Computed values

Hf5 N8 Si1 (#216) was studied in PBE, where its a equals 8.908 Å. A (0001) slab of β-Si₃N₄ (thickness t = 7.3 Å) was studied in HSEsol, where its CBM depth below vacuum equals 3.44 eV. In experiments on Si3N4 (amorphous), the electron affinity is 2.1 eV. Within r2SCAN, a (110) slab of Ge1 Si1 Ti1 (#22) (thickness t = 8.4 Å) (remark: doubtful: it includes the strain energy of another functional's geometry) is found to have a surface energy σ of 1.98 J/m^2. Within PBEsol, a (100) slab of H1 In1 O2 (#31) (thickness t = 8.2 Å) is found to have a film thickness t from the outermost nuclear positions of 6.857 Å and a shortest interatomic distance of 1.058 Å. A (110) slab of Lu1 Ni1 P1 (#216) (thickness t = 8.2 Å) was studied in PBEsol, where its ionization energy equals 3.22 eV. ordered Zn₀.₃₇₅Cd₀.₆₂₅S₀.₅Se₀.₂₅Te₀.₂₅ (#8) was studied in PBEsol, where its heat of formation equals -0.55 eV atom⁻¹. A (110) slab of Co1 Ni1 Pd2 (#25) (thickness t = 6.4 Å) was studied in EAM (force field), where its surface energy σ equals 1.59 J/m^2. Within PBE, a (110) slab of Cu3 Fe1 (#123) (thickness t = 5.4 Å) is found to have a density of states within about 0.2 eV of the Fermi energy of 0.731 states/eV per atom, a spin polarisation in the vicinity of the Fermi level of -53.24 % and a maximum local spin moment of 2.950 μ_B. A (112̄0) slab of ordered AlAs₀.₅Sb₀.₅ (#156) (thickness t = 6.3 Å) was studied in PBE, where its calculated band gap equals 0.60 eV. Rh2O3 (R-3c) was studied in HSE06@PBE, where its calculated minimum direct band gap equals 2.349 eV. As measured, Rh2O3 (III, Pbca) has a band gap of 1.2 eV. Within PBE, Ag2ReTcO8 (I-4) is found to have a mass density of 5.856 g/cm3, an average distance from each atom to its closest neighbor of 1.873 Å, an a of 5.540 Å and a mean Tc–neighbor distance (4 nearest neighbors) of 1.735 Å. A sheet of 1T-TiSe2 (P-3m1) (3 layers) was studied in LDA, where its density of states within about 0.2 eV of the Fermi energy equals 0.327 states/eV per atom. Within SCAN, ordered Si₀.₅Ge₀.₅O₂ (#186) is found to have a calculated band gap of 4.74 eV. The (100) surface of Mg5ZnO6 (C2/m) (6.4 Å film) was studied in PBE, where its CBM depth below vacuum equals 2.15 eV. The neutral V_Se defect (site 2 of 3) in S1 Se1 Sn1 (#156) (supercell size: 36 atoms, reference: pure elements) was studied in PBE+D3(BJ), where its ΔEf equals 1.38 eV. Within LDA, the neutral Mg_Si defect in chalcopyrite MgSiN₂ (#122) (cell size N_atoms = 32) is found to have a total magnetization of the cell of 2 μ_B and a maximum local spin moment of 0.225 μ_B. A (101̄1) slab of As3 Sn4 (#166) (thickness t = 7.2 Å) was studied in PBE, where its surface energy σ equals 0.44 J/m^2. The Cd_Ag defect (site 1 of 2) in ordered AgO₄I₀.₅Br₀.₅ (#82) (12.5% Cd substitution) was studied in PW91, where its calculated occupied-unoccupied gap equals 0.000 eV. Within PBEsol, a (110) slab of Au1 Ga1 Li2 (#216) (thickness t = 4.4 Å) is found to have a density of states within about 0.2 eV of the Fermi energy of 0.282 states/eV per atom. Within PBEsol, B1 N1 (#216) is found to have a volume of 5.9 Å3/atom. In experiments on it, the volume is 5.91 Å³/atom (diffraction). In3 Ni2 (#164) was studied in PBEsol, where its heat of formation equals -0.22 eV atom⁻¹. Measurements on it find a formation enthalpy of -104 kJ/mol (at 298 K). Within HSE06@PBE, an atomically thin sheet of Al3 In3 S2 Se4 (remark: doubtful) is found to have a CBM depth below vacuum of 3.66 eV. A neutral Al vacancy in ZnAlInSe4 (I-4) (35-atom cell, from the pure elements) was studied in r2SCAN, where its ΔEf equals 5.48 eV. Within PET-OMAD-S (machine-learned potential), the (11-20) surface of NaBiS2 (R-3m) (8.1 Å film) is found to have a surface energy σ of 0.44 J/m^2. Within PBEsol, ordered Sn₀.₇₅Ge₀.₂₅ (#115) is found to have a density of states within about 0.4 eV of the Fermi energy of 0.126 states/eV per atom. A neutral Li interstitial in MgZn3O4 (P3m1) (32-atom cell) was studied in PBEsol, where its calculated largest Eg near the Fermi energy equals 1.027 eV and its calculated occupied-unoccupied gap equals 0.000 eV. In the lab, Mg0.25Zn0.75O (alloy, wurtzite, P63mc) shows a band gap of 3.8 eV (film, 300 K, optical absorption). A (112̄0) slab of C1 Ta1 Ti1 (#156) (thickness t = 6.1 Å) was studied in PET-OMat-S (machine-learned potential), where its surface energy σ equals 2.85 J/m^2. A neutral Ti vacancy in TiMoN2 (P-6m2) (36-atom cell, from the pure elements) was studied in PBE, where its ΔEf equals 2.35 eV. The Sb_Ge defect in ordered Sn₀.₅Ge₀.₅S₂ (#88) (site fraction 1/10) was studied in PBE+D3(BJ) (remark: doubtful: the moment doesn't fit the electron count, so bands are partly filled on this k-mesh), where its total magnetization of the cell equals 0.750 μ_B and its maximum local spin moment equals 0.100 μ_B. Within vdW-DF-cx, TiBr3Cl (P2) is found to have a formation energy referenced to the P2/c phases of TiCl₄ and TiBr₄ of 3.347 meV/atom. Within optB88-vdW, a sheet of 1T-HfS2 (P-3m1) (4 layers) is found to have a CBM depth below vacuum of 5.45 eV. The (110) surface of zinc-blende SnC (F-43m) (9.0 Å film, hydrogen-capped) was studied in HSE06@PBE, where its calculated minimum direct band gap equals 2.587 eV.